First-principles data

HSE06 predicts that AlNaSe2 [C2/c] (under biaxial strain of +1.6% in the (001) plane) has a theoretical band gap of 3.59 eV.
When CaMoO4 (tetragonal, I41/a) is measured, the formation enthalpy is -1546 kJ/mol (298 K). PBEsol predicts that CaMoO4 [I41/amd] has a heat of formation of -2.59 eV per atom.
PET-OMAD-S (machine-learned potential) predicts that Al5InAs4Sb2 [P3m1] has a lowest zone-center optical phonon frequency (negative if imaginary) of 30.05 1/cm.
r2SCAN gives GaMg2AgO4 [I-42m] a cell volume per atom of 12.6 Å³ per atom.
HSE06 gives TiRh2Pd [P4/mmm] a heat of formation of -0.74 eV per atom.
vdW-DF-C09 gives Ta4Co3 [P6/mmm] a cell volume per atom of 14.2 Å³ per atom.
HSE06 predicts that Pd6WTa [Cmmm] has an electronic density of states near the Fermi level (within about 0.4 eV) of 0.360 states/eV per atom, a Voigt–Reuss–Hill shear modulus of 97.77 GPa, an E_VRH of 258.7 GPa, an ω_max(Γ) of the simulation cell of 243.9 1/cm, an enthalpy of mixing ΔH_mix from the I4/mmm end members TaPd3 and WPd3 of -7.701 meV atom⁻¹ and a Poisson's ratio (Hill) of 0.323.
Experiment gives ZnS (F-43m) a highest zone-centre phonon of 277 cm⁻¹ (Raman scattering at room temperature). PBEsol predicts that 15R-zinc(II) sulfide (remark: without LO-TO splitting) has a maximum zone-center phonon frequency (no LO-TO splitting) of 339 1/cm.
PBEsol predicts that CuPtW [P4/nmm] has a basal-plane ρλ of 9.300 10⁻¹⁶ Ω m², a ρλ along the c-axis of 24.46 10⁻¹⁶ Ω m², a Poisson's ratio (Hill) of 0.321, a v_L (polycrystal) of 4.683 km s⁻¹, a shear sound speed (polycrystalline) of 2.404 km s⁻¹ and a Debye temperature derived from elastic moduli of 332.6 K.
WC gives gallium niobate [P2/c] (remark: doubtful: it includes the strain energy of another functional's geometry) a heat of formation of -2.54 eV per atom.
rVV10 predicts that PtSnS3Se [Cm] (remark: without LO-TO splitting) has a maximum zone-center phonon frequency (no LO-TO splitting) of 305 1/cm.
HISS gives RhMgSb [F-43m] a bulk modulus B_0 of 113 GPa.
r2SCAN+rVV10 predicts that Tl2MgCaI6 [Pm] has a theoretical minimum direct band gap of 3.516 eV.
HSE06 predicts that GaOsSr2 [R3m] (remark: doubtful) has a mean carrier speed at the Fermi energy of 4.168 10⁵ m/s.
SCAN0 predicts that SnSi3 [P-3m1] (P = 1.5 GPa) (remark: doubtful) has a theoretical minimum direct band gap of 1.484 eV.
HSE06 predicts that SnCuZnSiAs4 [I-4] has a heat of formation of -0.12 eV per atom.